Simulation summary

compound; symmetry; system; method; remark; B0 [GPa]; expt.
MoP2 (molybdenum diphosphide); Cmc21; -; r2SCAN; -; 182; bulk modulus 238 GPa (equation-of-state fit to compression data)
Sr2Ra2SiGe; P-4m2; -; PBEsol; -; 23; -
ZnRh7; Fm-3m; -; PBEsol; -; 270; -
AlFe3U2; P63/mmc; -; SevenNet-0 (machine-learned potential); doubtful: it relaxed to a cell whose proportions differ from the given one's by over 8%; 90; -
Ni9In2Co; P4/mmm; -; MACE-MPA-0 (machine-learned potential); -; 168; -
Pb3Au4La; P4/mmm; -; PBEsol; -; 68; -
TaAg; P4/mmm; -; r2SCAN; -; 170; -
CuIr3Zr2Si4; P-4m2; -; r2SCAN; -; 201; -
GaPdSc; P63/mmc; -; SevenNet-l3i5 (machine-learned potential); -; 110; -
GaBr2 (gallium dibromide); C2/m; -; LDA; -; 24; -
Ca6Fe2O; Fm-3m; -; PET-OMat-S (machine-learned potential); -; 24; -
SnAg4Mg; F-43m; -; PET-OMat-S (machine-learned potential); -; 70; -
PtCu; Pmma; -; HSE06; -; 192; -
PtCoW2Nb4; R-3m; -; MACE-MPA-0 (machine-learned potential); -; 221; -
TaFeNi2; P4/mmm; -; SevenNet-l3i5 (machine-learned potential); -; 241; -
Be2HgCdS4; I-42m; -; MACE-MPA-0 (machine-learned potential); -; 63; -
TiV5Cr2; I4/mmm; -; PBEsol; -; 200; -
Ir2CoNiAl4; P4mm; -; PET-OMat-S (machine-learned potential); -; 194; -
Sc5Ag4Sn; P4/mmm; -; PET-OMat-S (machine-learned potential); -; 75; -
Ta2MgS4; Imm2; -; SevenNet-0 (machine-learned potential); -; 96; -
PdPt2BiTe; P21/m; -; PET-OMat-S (machine-learned potential); doubtful: it relaxed to a cell whose proportions differ from the given one's by over 8%; 51; -
Al2NiIr2MnZr2; P-4m2; -; r2SCAN; -; 197; -
AlIn3YN5; Imm2; -; HSE06; -; 147; -
MgLi2GeTe4; I-4; -; PET-OMat-S (machine-learned potential); -; 24; -
GaPd2Mg; Fm-3m; -; HSE06; -; 128; -
MgZrPd2; P63/mmc; -; PET-MAD-S 1.6 (machine-learned potential); -; 111; -
GaCoVRu; F-43m; -; MACE-MPA-0 (machine-learned potential); -; 212; -
AuRbCs4O2Te; P4/mmm; lattice parameters set to Cs4RbAuO2Se values; r2SCAN; -; 24; -
TiWSr2O6; C2/m; -; PBEsol; -; 190; -
Co7LuCa2P3; I-4m2; -; PBEsol; -; 144; -
Cu2CdSiS2Se2; C2; -; PBEsol; -; 77; -
ScYLi2S4; P2/m; -; r2SCAN; -; 56; -